* rock-salt yttrium(III) nitride: r2SCAN+rVV10 volume per atom 14.6 Å³/atom [expt.: volume = 14.65 Å³/atom (diffraction)]
* Ga<sub>3</sub>AsSe<sub>3</sub> (Cm): r2SCAN+rVV10 volume per atom 24.1 Å³/atom
* Dy2Co2Ga (Immm): r2SCAN volume per atom 18.5 Å³/atom
* Cd<sub>2</sub>V<sub>2</sub>O<sub>7</sub> (cadmium pyrovanadate) (P-1): r2SCAN volume per atom 12.8 Å³/atom [expt.: volume = 12.79 Å³/atom (296 K, diffraction)]
* Cu<sub>2</sub>GeTe<sub>3</sub> (copper germanium telluride) (Imm2): r2SCAN+rVV10 volume per atom 26.4 Å³/atom
* CsIn5S8 (C2/m): r2SCAN+rVV10 volume per atom 23.9 Å³/atom
* Ti<sub>7</sub>Sn<sub>16</sub>GeO<sub>32</sub> (I222): r2SCANh volume per atom 15.2 Å³/atom
* Ag<sub>7</sub>CuMg<sub>16</sub>Al<sub>8</sub>Te<sub>32</sub> (I-42m): HSEsol volume per atom 31.2 Å³/atom
* MgBe<sub>35</sub>(CN<sub>2</sub>)<sub>36</sub> (I-42m): r2SCAN volume per atom 9.6 Å³/atom
* Y3GeN2 (P63/mmc): r2SCAN+rVV10 volume per atom 17.5 Å³/atom
* Ti<sub>4</sub>VN<sub>4</sub> (I4/m): r2SCAN volume per atom 10.3 Å³/atom
* Sn<sub>2</sub>O(CN<sub>2</sub>) (tin(II) oxide carbodiimide) (Pccn): r2SCAN+rVV10 volume per atom 16.5 Å³/atom
* Na<sub>2</sub>HfSe<sub>3</sub> (C2/m): r2SCAN+rVV10 volume per atom 23.3 Å³/atom
* K<sub>7</sub>LiCa<sub>8</sub>Bi<sub>8</sub>Cl<sub>48</sub> (P-3), spin-unpolarized: HSEsol volume per atom 31.1 Å³/atom
* InSbTe<sub>4</sub> (C2/m): r2SCAN+rVV10 volume per atom 31.0 Å³/atom
* TaRuSb (F-43m): r2SCAN+rVV10 volume per atom 19.3 Å³/atom